Calculated properties

Formula & Symmetry & System & Theory & Remark & Result & lab value \\
\hline
NaBaInGa2P4 & P-42m & - & PET-MAD-S 1.6 (machine-learned potential) & - & ω_max(Γ) of the simulation cell 420.6 1/cm & - \\
NbP(110) slab & I41md & 5.8 Å thin film & DFT-LDA & - & E_vac − EF 4.09 eV & - \\
r-BN & - & atomically thin sheet, 1L & HSE06 hybrid DFT & - & theoretical smallest valence-to-conduction band gap at the same k-point 6.100 eV & BN (hexagonal (h-BN), P63/mmc): smallest direct gap 6.45 eV (film, doped, 300 K, photocurrent excitation spectroscopy) \\
Ca3BN3 & P4/mmm & - & PBE0@PBE & - & theoretical band gap Eg 2.25 eV & - \\
Sn3Ge2SiN8 & Pm & vanadium on the tin site (site 1 of 3), doped with 11.1% vanadium & DFT (PBEsol) & doubtful: the moment doesn't fit the electron count, so bands are partly filled on this k-mesh & net μ_spin per cell 0.888 μ_B; maximum local spin moment 0.746 μ_B & - \\
SnMgTiTe4 & - & gold on the tin site in a sheet, 1 out of 4 & DFT (PBE) & - & cell length a 4.048 Å; vertical distance between the top and bottom atoms 11.45 Å; average of the 3 shortest interatomic distances from the doping site 2.832 Å; areal strain based on area per atom -3.666 % & - \\
Al3InN4 & P-43m & neutral interstitial oxygen, 32 atoms per supercell & HSE06@PBE & - & theoretical widest band gap in the vicinity of the Fermi level 3.120 eV; theoretical highest occupied to lowest unoccupied eigenvalue gap 3.120 eV & - \\
GaAlN2 & C222 & biaxial ε∥ = -1.5% in (110) ∥ {100}_cubic & PBE+D3(BJ) & - & theoretical widest band gap in the vicinity of the Fermi level 2.976 eV; theoretical highest occupied to lowest unoccupied eigenvalue gap 2.976 eV & - \\